wurtzite InP(10-10) surface in P6<sub>3</sub>mc (7.1 Å thick film) was studied in HSE06@PBE, where its ionization energy equals 5.52 eV. As measured, InP (F-43m) has an ionisation energy of 5.7 eV (photoemission threshold). Within DFT (PBEsol), an atomically thin sheet of Pb<sub>4</sub>Te<sub>3</sub>Se is found to have an ionization energy of 4.51 eV. Within hybrid DFT (HSE06), an atomically thin sheet of Bi<sub>2</sub>PCl<sub>2</sub>I in Pmn2<sub>1</sub> (thickness of 2 layers) is found to have an ionization energy of 5.47 eV. Within PBE0@PBE, AlGaN<sub>2</sub>(110) surface in P4/mmm (18.6 Å thick film) is found to have an ionization energy of 5.51 eV. An atomically thin sheet of ZnSnSe<sub>2</sub> in R3m (thickness of 4 layers) was studied in r²SCAN+D3(BJ) (remark: doubtful), where its ionization energy equals 6.42 eV. Within rev-vdW-DF2, an atomically thin sheet of PtSnS<sub>2</sub>Se<sub>2</sub> in Pm (1-layer slab) (remark: doubtful) is found to have an ionization energy of 5.50 eV. The (010) surface of Sb4SeTe5 in C2/m (8.5 Å film) was studied in DFT (PBEsol), where its ionization energy equals 4.77 eV. An atomically thin sheet of Sn<sub>2</sub>SSe<sub>3</sub> in Pm (1-layer slab) was studied in PBE+D3 (remark: doubtful), where its ionization energy equals 6.42 eV. Within BLYP, wurtzite CdO(11-20) surface (7.3 Å thick film) is found to have an ionization energy of 5.72 eV. Within DFT (PBEsol), Sn<sub>2</sub>CGe(11-20) surface in R3m (4.0 Å thick film) is found to have an ionization energy of 4.46 eV. Within HSE06@PBE, layered hexagonal AlN(0001) surface (12.6 Å thick film) is found to have an ionization energy of 6.16 eV. As measured, AlN (P63mc) has an ionisation energy of 9.5 eV (air-exposed epitaxial film, unchanged after sputter and anneal, synchrotron ARUPS). The (100) surface of BaZnAsF in P4/nmm (6.3 Å film) was studied in DFT (PBE), where its ionization energy equals 3.48 eV. Within DFT (r2SCAN), MgSnO<sub>2</sub>(010) surface in P2<sub>1</sub>/m (5.3 Å thick film) is found to have an ionization energy of 4.66 eV. rock salt CsBr(001) surface (10.8 Å thick film) was studied in revPBE+D3(BJ), where its ionization energy equals 5.54 eV. In the lab, CsBr (Pm-3m) shows an ionisation energy of 7.29 eV (photoelectric threshold). A neutral Te vacancy (site 1 of 6) in a sheet of Bi<sub>3</sub>SbTe<sub>6</sub> (20-atom host supercell) was studied in DFT (r2SCAN), where its ionization energy equals 5.07 eV. Within DFT (PBEsol), the (010) surface of RbAgHfTe3 in P21/m (4.2 Å film) is found to have an ionization energy of 5.23 eV. Within BLYP, the (11-20) surface of ScAlN2 in R3m (8.2 Å film) is found to have an ionization energy of 3.93 eV. Within DFT-LDA, PbSnGe<sub>2</sub>(100) surface in Pmn2<sub>1</sub> (4.4 Å thick film) is found to have an ionization energy of 4.87 eV. Within DFT (r2SCAN), MgSiN<sub>2</sub>(11-20) surface in R3m (9.3 Å thick film) is found to have an ionization energy of 4.93 eV. Within DFT (r2SCAN), quartz-type GeO<sub>2</sub>(0001) surface (11.4 Å thick film) is found to have an ionization energy of 8.71 eV. Within PBE+D3(BJ), a sheet of Ti2N2FBr in Pmm2 (1 layer) (remark: doubtful) is found to have an ionization energy of 6.55 eV. Within DFT (PBEsol), Bi at the S position in a sheet of Al<sub>2</sub>SeS (on 1 of 8 sublattice sites) (remark: doubtful) is found to have an ionization energy of 5.41 eV. Within DFT (PBE), Al<sub>3</sub>PAs<sub>2</sub>(11-20) surface in P3m1 (8.0 Å thick film) is found to have an ionization energy of 5.48 eV. An atomically thin sheet of 4H-GaSe (thickness of 2 layers) was studied in DFT-LDA, where its ionization energy equals 5.68 eV. As measured, GaSe (phase not stated) has an ionisation energy of 5.4 eV. Within DFT (PBE), Ca<sub>2</sub>Sr<sub>2</sub>SiGe(100) surface in Pmn2<sub>1</sub> (7.4 Å thick film) is found to have an ionization energy of 2.13 eV. MgHg<sub>2</sub>SeTe<sub>2</sub>(100) surface in I-4m2 (4.6 Å thick film) was studied in DFT (PBE), where its ionization energy equals 5.43 eV. wurtzite ZnO(10-10) surface (11.2 Å thick film) was studied in PBE+D3+U, where its ionization energy equals 6.08 eV. Measurements on the (10-10) surface of ZnO (P63mc) find an ionisation energy of 7.82 eV ((10-10) face). Within HSE06+D3(BJ), antifluorite Mg<sub>2</sub>Ge(111) surface in Fm-3m (11.0 Å thick film) is found to have an ionization energy of 3.52 eV. Within DFT-LDA, the (11-20) surface of GeSnSTe in R3m (4.2 Å film) is found to have an ionization energy of 5.06 eV. chalcopyrite GaAgS<sub>2</sub>(110) surface (6.1 Å thick film) was studied in DFT (r2SCAN), where its ionization energy equals 6.17 eV. Within DFT (PBE), B1 AgBr(001) surface (5.8 Å thick film) is found to have an ionization energy of 5.75 eV. In the lab, AgBr (Fm-3m) shows an ionisation energy of 6 eV (photoemission threshold). An atomically thin sheet of Sn<sub>3</sub>GeS<sub>5</sub>Se<sub>3</sub> was studied in revPBE (remark: doubtful), where its ionization energy equals 5.95 eV.